We ran r2SCAN+rVV10 on CsTl3Mn2Sn2Te8 [P222, orthorhombic] and found that its ΔH_f is -0.49 eV per atom.
When Ni2Pd3O8 [R-3m, rhombohedral] is calculated with r2SCAN+U, the ΔH_f is -0.76 eV per atom.
When BiAl2Se4 [P4/nnc, tetragonal] is calculated with r2SCAN+rVV10, the ΔH_f is -0.85 eV per atom.
When Rb3Te [Pnma] is calculated with r²SCAN, the ΔH_f is -0.81 eV per atom.
Experimentally, Sc2S3 (Fddd) has a formation enthalpy of -1171.5 kJ/mol, or -2.4284 eV/atom (298 K). We ran HSE06 on scandium sesquisulfide [Fddd, orthorhombic] and found that its ΔH_f is -2.15 eV per atom.
When CuZn2GaS4 [I-4] is calculated with r2SCAN+rVV10, the ΔH_f is -0.84 eV per atom.
When Ni4Ga3Ge [Im-3m, cubic] is calculated with r²SCAN, the ΔH_f is -0.27 eV per atom.
As measured, LiCoO2 (R-3m) has a formation enthalpy of -679.6 kJ/mol (powder, 300 K). We ran r2SCAN+U+rVV10 on layered lithium cobaltate and found that its ΔH_f is -1.69 eV per atom.